compound & symmetry & system & method & net magnetization [μB per atom] & measured \\
\hline
PdPt4Ni3 & I4/mmm & +0.5% biaxial strain in the (110) plane & DFT-r2SCAN & 0.6 & - \\
L12 CoPt3 & - & (110) plane strained biaxially by +2%, remaining dimensions unchanged & PBEsol+SOC & 0.7 & unstrained Co0.25Pt0.75 (Pm-3m): saturation moment per atom = 0.61 μB \\